Simulation summary

With PBEsol, we obtain for TiO2 (P3121) (+1.2% (0001) biaxial strain) a unit-cell edge length a of 5.781 angstrom, a cell length c of 6.174 angstrom, a crystal density of 2.227 g/cm³, a mean nearest-neighbour distance of 1.811 angstrom, a shortest Ti–X distance (X in the first shell) of 1.811 angstrom and a longest center-to-vertex distance in the Ti coordination polyhedron of 1.811 angstrom. In experiments on unstrained TiO2 (rutile, P42/mnm), the density is 4.2 g/cm³ (specific gravity). With PBE, we obtain for TaNbC2 (P-6m2) (P-6m2 order with 33% unlike pairs) a unit-cell edge length a of 3.721 angstrom, a cell length c of 13.23 angstrom, a crystal density of 9.351 g/cm³ and a mean nearest-neighbour distance of 2.149 angstrom. Calculations on Zr2Hf2Si3Ge (Pm) (-1.2% (001) biaxial strain) with PBEsol yield a unit-cell edge length a of 5.210 angstrom, a cell parameter along the b axis of 3.701 angstrom, a cell length c of 7.506 angstrom, a crystal density of 8.513 g/cm³, a mean nearest-neighbour distance of 2.559 angstrom and a shortest Zr–X distance (X in the first shell) of 2.650 angstrom. Calculations on BaPbSn2O6 (I-42m) with PBE yield a unit-cell edge length a of 5.846 angstrom, a cell length c of 8.409 angstrom, a crystal density of 7.835 g/cm³ and a mean nearest-neighbour distance of 2.223 angstrom. With PBEsol, we obtain for layered perovskite Ta2LaRbO7 a unit-cell edge length a of 3.874 angstrom, a cell length c of 11.18 angstrom, a crystal density of 6.912 g/cm³ and a mean nearest-neighbour distance of 2.107 angstrom. In experiments on Ta2LaRbO7 (P4/mmm), a = 3.881, c = 11.121 Å (tetragonal layered perovskite, powder, X-ray diffraction). With r2SCAN, we obtain for LaYPt4Si4 (Cmmm) (-0.5% uniaxial strain along [100]) a unit-cell edge length a of 6.023 angstrom, a cell parameter along the b axis of 9.952 angstrom, a cell length c of 6.064 angstrom, a crystal density of 10.24 g/cm³, a mean nearest-neighbour distance of 2.583 angstrom and a shortest Pt–X distance (X in the first shell) of 2.404 angstrom. With PBEsol, we obtain for ZrHfBa2O6 (P4/mmm) (4.5 GPa) a unit-cell edge length a of 4.129 angstrom, a cell length c of 8.260 angstrom, a crystal density of 7.551 g/cm³, a mean nearest-neighbour distance of 2.231 angstrom, a shortest Hf–X distance (X in the first shell) of 2.051 angstrom and a longest center-to-vertex distance in the Hf coordination polyhedron of 2.065 angstrom. Calculations on Zn3SSeTe (P3m1) with PBEsol yield a unit-cell edge length a of 4.022 angstrom, a cell length c of 19.75 angstrom, a crystal density of 5.220 g/cm³ and a mean nearest-neighbour distance of 2.427 angstrom. Calculations on InCdScO4 (R3m) (-3% (11-20) biaxial strain) with PBEsol yield a unit-cell edge length a of 3.450 angstrom, a cell length c of 26.51 angstrom, a crystal density of 5.928 g/cm³, a mean nearest-neighbour distance of 2.089 angstrom, a shortest O–X distance (X in the first shell) of 2.047 angstrom and a longest center-to-vertex distance in the O coordination polyhedron of 2.311 angstrom. Calculations on HfAl2SrO6 (R32) (3 GPa) with PBEsol yield a unit-cell edge length a of 5.229 angstrom, a cell length c of 12.64 angstrom, a crystal density of 6.923 g/cm³, a mean nearest-neighbour distance of 1.944 angstrom, a shortest O–X distance (X in the first shell) of 1.844 angstrom and a longest center-to-vertex distance in the O coordination polyhedron of 2.048 angstrom. Calculations on ordered Ge1.5Si1.5N4 (C2) with PBE yield a unit-cell edge length a of 9.430 angstrom, a cell parameter along the b axis of 6.686 angstrom, a cell length c of 6.620 angstrom, a crystal density of 4.614 g/cm³, a mean nearest-neighbour distance of 1.773 angstrom and an angle β between the conventional lattice vectors a and c of 134.4 °. Calculations on Ti2HfCN2 (Imm2) (-1% uniaxial strain along [100]) with PBEsol yield a unit-cell edge length a of 3.049 angstrom, a cell parameter along the b axis of 4.340 angstrom, a cell length c of 9.276 angstrom, a crystal density of 8.502 g/cm³, a mean nearest-neighbour distance of 2.129 angstrom and a shortest Hf–X distance (X in the first shell) of 2.170 angstrom. With PBEsol, we obtain for GeSi5 (P3m1) a unit-cell edge length a of 3.875 angstrom, a cell length c of 9.481 angstrom, a crystal density of 2.869 g/cm³, a mean nearest-neighbour distance of 2.361 angstrom, a shortest Ge–X distance (X in the first shell) of 2.385 angstrom and a longest center-to-vertex distance in the Ge coordination polyhedron of 2.407 angstrom. With r2SCAN+D3(BJ), we obtain for Mo3WS2Se6 (Cm) (-1.5% (100) biaxial strain) a unit-cell edge length a of 26.55 angstrom, a cell parameter along the b axis of 3.217 angstrom, a cell length c of 5.570 angstrom, a crystal density of 7.196 g/cm³, a mean nearest-neighbour distance of 2.454 angstrom and a shortest S–X distance (X in the first shell) of 2.391 angstrom. With PBEsol, we obtain for kyawthuite (BiSbO4) (C2/c) (-1% biaxial strain in the (001) plane) a unit-cell edge length a of 11.88 angstrom, a cell parameter along the b axis of 4.887 angstrom, a cell length c of 5.543 angstrom, a crystal density of 8.445 g/cm³, a mean nearest-neighbour distance of 2.013 angstrom and a shortest Bi–X distance (X in the first shell) of 2.170 angstrom. Experiment gives BiSbO4 (C2/c) b = 4.889 Å (powder XRD, on the paper's own axes). With PBE, we obtain for Hg5CdTe6 (C2) a unit-cell edge length a of 21.99 angstrom, a cell parameter along the b axis of 4.835 angstrom, a cell length c of 7.979 angstrom, a crystal density of 7.749 g/cm³, a mean nearest-neighbour distance of 2.749 angstrom and an angle β between the conventional lattice vectors a and c of 108.1 °.